According to DFT (r2SCAN), gadolinium scandate (GdScO3) (Pnma) (-2% uniaxial strain along [001]) has a V/N of 12 Å³ per atom. As measured, unstrained GdScO3 (Pnma) has a volume of 12.47 Å³/atom (diffraction).
According to r2SCAN-L, Heusler SnPd2Hf has a V/N of 18 Å³ per atom.
According to DFT (r2SCAN), KLi2F3 (potassium lithium fluoride) (I4/mmm) has a V/N of 11 Å³ per atom.
According to DFT (r2SCAN), Ni2CuAl (Pmmm) has a V/N of 11 Å³ per atom.